Calculated properties

Calculations on tetragonal CaSnTe2 (P4/mmm) with SG4 (remark: doubtful: the cell and its end members may not have kept one structure) yield a formation energy referenced to the Fm-3m phases of SnTe and CaTe of 23.39 meV/atom. Calculations on trigonal AgAu (P-3m1) with PBEsol yield a density of electronic states g(E) within roughly 0.2 eV on either side of the Fermi level of 0.298 states/eV per atom, a Fermi velocity averaged over the Fermi surface of 12.22 10⁵ m/s, a direction-averaged ωp of 8.485 eV, an ab-plane unscreened plasma frequency of 8.890 eV, a free-carrier plasma energy in the c direction of 7.609 eV and a direction-averaged resistivity scaling figure of merit (ρ0λ) of 8.823 10⁻¹⁶ Ω m². Measurements on Au0.5Ag0.5 (alloy, Fm-3m) find a plasma energy of 9.02 eV (film, Drude term of a Drude plus two-critical-point model). With HLE17, we obtain for rhombohedral K3SbSe3 (R3m) a conduction-band effective mass of 1.12 mₑ. Calculations on Mg3Ca (P63/mmc) with SCAN+rVV10 yield an atomic volume of 26.6 Å³ per atom. Calculations on trigonal HfN3NbZr (P3m1) (under biaxial strain of -0.75% in the (0001) plane) with PBEsol yield an atomic volume of 11.1 Å³ per atom. Calculations on Ga3AlN4 (I-42m) (-3% uniaxial strain along [001]) with r²SCAN yield a min. optical phonon freq. at Γ (imag. as negative) of 215.1 1/cm. Calculations on tetragonal Cu6IrTi (P4/mmm) with r2SCAN+SOC yield a density of electronic states g(E) within roughly 0.2 eV on either side of the Fermi level of 0.854 states/eV per atom. With PET-MAD-S 1.6 (machine-learned potential), we obtain for zinc-blende ZnSe (F-43m) (+2% biaxial strain in the (110) plane) an atomic volume of 23.3 Å³ per atom. In the lab, unstrained ZnSe (F-43m) shows a volume of 22.55 Å³/atom (diffraction). With r²SCAN, we obtain for cubic AgSn2 (Fm-3m) (under biaxial strain of +1.6% in the (111) plane) an atomic volume of 25.4 Å³ per atom. Calculations on orthorhombic Fe2Mn (Cmcm) with mBEEF yield a density of electronic states g(E) within roughly 0.2 eV on either side of the Fermi level of 1.141 states/eV per atom. Calculations on orthorhombic Al2RuY (Cmcm) (with the lattice vectors of YCoAl2) with r²SCAN (remark: without LO-TO splitting) yield a highest Γ-point phonon frequency of 371 1/cm. With PET-MAD-S 1.6 (machine-learned potential), we obtain for hexagonal AsCuHg (P6_3mc) a ΔEf of 0.15 eV atom⁻¹. With r²SCAN, we obtain for W4Nb3Mo (Cm) a min. optical phonon freq. at Γ (imag. as negative) of 145.9 1/cm. With PBEsol, we obtain for MgZn3Hg2O6 (Pm) a Voigt–Reuss–Hill shear modulus of 24.34 GPa, an aggregate Young's modulus Y (VRH) of 68.89 GPa, an ω_max(Γ) of the simulation cell of 667.7 1/cm, a formation energy referenced to the R-3m phases of Zn2HgO3 and Mg2HgO3 of -1.597 meV/atom, a ν (Hill average) of 0.415 and an isotropic aggregate VP of 4.484 km s⁻¹. Calculations on trigonal Bi2EuMn2 (P-3m1) with r²SCAN (remark: not the ground state) yield a bulk modulus B0 of 39 GPa. With HSE06, we obtain for WSi5C6 (P3m1) (remark: without LO-TO splitting) a highest Γ-point phonon frequency of 923 1/cm. With GAM, we obtain for cubic N4NbRu3 (Pm-3m) (remark: doubtful) a min. optical phonon freq. at Γ (imag. as negative) of -334.6 1/cm. Calculations on tetragonal BaCo2Ge2 (I4/mmm) with PBEsol yield a density of 7.074 g/cm^3, a mean nearest-neighbor separation of 2.509 angstrom, a lattice parameter a of 3.963 angstrom, a cell length c of 11.97 angstrom and a mean distance d_avg of the 16 nearest atoms from the Ba site of 3.467 angstrom. In the lab, BaCo2Ge2 (I4/mmm) shows a = 4.09, c = 11.78 Å. With HISS, we obtain for AlPO4 (P21) (-1.2% biaxial strain in the (001) plane) a min. optical phonon freq. at Γ (imag. as negative) of 42.48 1/cm. Calculations on cubic Ir2PbSc (Fm-3m) with r2SCAN+rVV10 yield a ΔEf of -0.38 eV atom⁻¹. With MACE-MPA-0 (machine-learned potential), we obtain for cubic GeOs2Ti (Fm-3m) (remark: without LO-TO splitting) a highest Γ-point phonon frequency of 258 1/cm. Calculations on SrCaCdGa (F-43m) with SevenNet-0 (machine-learned potential) yield an atomic volume of 29.2 Å³ per atom. Calculations on orthorhombic ordered Ba0.5Sr0.5Si2 (C222_1) with PBE0 (remark: doubtful: it includes the strain energy of another functional's geometry) yield a formation energy referenced to the P4332 phases of BaSi2 and SrSi2 of 2.133 meV/atom. Calculations on tetragonal Hf2RuW (P4/mmm) with OFR2 yield an atomic volume of 17.2 Å³ per atom. With PBEsol, we obtain for tetragonal CaCuGe2Si (I4mm) a ΔEf of -0.34 eV atom⁻¹. Calculations on Li2SrGeSe2S2 (Fmm2) with PBEsol yield a bulk modulus B0 of 39 GPa. With SCAN, we obtain for Mg2Ti4CN (P-3m1) a ΔEf of -0.80 eV atom⁻¹. With MS-B86bl, we obtain for rhombohedral Bi2PS (R-3m) an atomic volume of 25.0 Å³ per atom. Calculations on Ru3Pt (Pm-3m) with PET-OMAD-S (machine-learned potential) yield a bulk modulus B0 of 309 GPa. With SevenNet-l3i5 (machine-learned potential), we obtain for HfSc3In4 (I4/mmm) a Voigt–Reuss–Hill shear modulus of 27.68 GPa, an aggregate Young's modulus Y (VRH) of 74.08 GPa, a single-crystal elastic constant C11 of 114.4 GPa, a single-crystal elastic constant C12 of 47.65 GPa, a single-crystal elastic constant C13 of 64.11 GPa and a single-crystal elastic constant C33 of 106.8 GPa. Calculations on monoclinic BrCl3LiRbTl2 (Pm) with r²SCAN (remark: without LO-TO splitting) yield a highest Γ-point phonon frequency of 351 1/cm. Calculations on cubic CuGaZr (F-43m) with vdW-DF-cx yield a calculated bandgap energy of 0.00 eV.